vacancy-ordered double perovskite K2PtBr6: theory against experiment

C11. Calculations give 28.7 GPa with r2SCAN+rVV10. In the lab it is 21.6 GPa (Brillouin scattering / ultrasonics).

Formation energy. Calculations give -1.158 eV/atom with r2SCAN, -1.144 eV/atom with r2SCAN+rVV10, -1.301 eV/atom with LDA, -1.015 eV/atom with rev-vdW-DF2, -1.102 eV/atom with PBE, -1.294 eV/atom with PET-MAD-S 1.6 (machine-learned potential) and -1.153 eV/atom with r2SCAN+D3. Experiment gives -1040 kJ/mol, or -1.198 eV/atom (formation enthalpy, single crystal, 298 K) and -1033.4 kJ/mol, or -1.1901 eV/atom (formation enthalpy, single crystal, 298 K).

Lattice constant a. Calculations give 10.37 Å with r2SCAN. Measurements give 10.293 Å (K2PtCl6 type).